Computed values

Measurements on Sb2S3 (orthorhombic stibnite, Pnma) find a band gap of 1.7 eV (single crystal, optical absorption). Within PBE0, Sb₂S₃ (No. 167) is found to have a computed VBM–CBM gap of 2.28 eV.
Within optB88-vdW, Mo2CrTaN4 (P-3m1) is found to have a computed VBM–CBM gap of 0.00 eV.
Within evGW0@PBEsol, YKCs₂Br₆ (No. 225) ((001) biaxial strain, ε = +3.6%) is found to have a computed VBM–CBM gap of 6.71 eV.
CuC₂N₃ (No. 62) ((001) biaxial strain, ε = +2%) was studied in SCAN, where its computed VBM–CBM gap equals 3.00 eV.
Within HSE06, Ti₂VSi₃C₆ (No. 156) (+1% uniaxial strain parallel to [112̄0]) is found to have a computed VBM–CBM gap of 0.00 eV.
ordered AlAs₀.₂Sb₀.₈ (No. 82) was studied in HSE12, where its computed VBM–CBM gap equals 2.02 eV.
Within B3LYP, CoTeBr (No. 11) is found to have a computed VBM–CBM gap of 1.75 eV.
In experiments on GaMo2C (MAX phase), the band gap is 0 eV (a metal, no gap). GaMo₂C (No. 166) was studied in PBEsol, where its computed VBM–CBM gap equals 0.00 eV.